formula  space group  case  method  remark  result  measured
monoclinic Ba₄AsSe₂Cl  P2/m, monoclinic  -  DFT (PBEsol)  -  direction-averaged hole mass mh (harmonic mean) 0.382 mₑ; VRH shear modulus G 20.43 GPa; Young's modulus E in the Hill approximation 51.46 GPa; Hill-averaged Poisson ratio 0.260; polycrystalline longitudinal sound velocity 3.600 km s⁻¹  -
Ga4SiO8  C2/m  +3% biaxial strain in the (001) plane  HSE06 hybrid DFT  -  calculated energy band gap 4.1 eV  -
NaIn3P2S2  P-4m2  -  PET-OMAD-S (machine-learned potential)  without LO-TO splitting  highest Γ-point phonon frequency 332 1/cm  -
fluorite-type platinum dialuminide  Fm3̄m, cubic  -3.6% uniaxial strain parallel to [001]  DFT (PBEsol)  without LO-TO splitting  highest Γ-point phonon frequency 334 1/cm  -
KScS2  P-3m1  -  rev-vdW-DF2  -  atomic volume 23 Å³/atom  KScS2 (R-3m): volume = 22.76 Å³/atom (292 K, diffraction)
rhombohedral ThOHI  R3̄m, rhombohedral  -  DFT-LDA  without LO-TO splitting  highest Γ-point phonon frequency 1266 1/cm  -
LaYCd2  Fm-3m  -  PET-OMat-S (machine-learned potential)  -  K0 45 GPa  -
orthorhombic InAl₄NAs₄  Imm2, orthorhombic  -  DFT (PBEsol)  doubtful  total (electronic + ionic) dielectric constant 16  -
tetragonal NiAu₄Ag  P4/mmm, tetragonal  -  MACE-MPA-0 (machine-learned potential)  -  ΔEf 0.0 eV/atom  -
rhombohedral BiSb (bismuth antimonide)  R3m, rhombohedral  -  DFT-LDA  -  atomic volume 32 Å³/atom  -
trigonal BaBePH  P3m1, trigonal  -  PBEsol on HSE06 bands + spin-orbit coupling  -  orientation-averaged electron mobility at 300 K 38.57 cm²/(V s); electron mobility in the ab plane at 300 K 41.85 cm²/(V s); μn (∥ c, T = 300 K) 32.03 cm²/(V s); μp at 300 K (isotropic average) 39.34 cm²/(V s); hole mobility perpendicular to the c axis at 300 K 47.14 cm²/(V s); mobility of holes in the c direction at 300 K 23.73 cm²/(V s)  -
rhombohedral In₃GaAl₃As₇  R3m, rhombohedral  -  r2SCAN meta-GGA  -  lowest q = 0 optical phonon frequency ν_opt (minus sign if imaginary) 30.38 1/cm; mean κ_lat (T = 300 K) 17.07 W/(m K); κph(300 K) perpendicular to the c axis 20.68 W/(m K); κL along the c axis at 300 K 9.841 W/(m K); isotopically pure lattice thermal conductivity κ_pure at 300 K, averaged over x, y and z 17.13 W/(m K)  -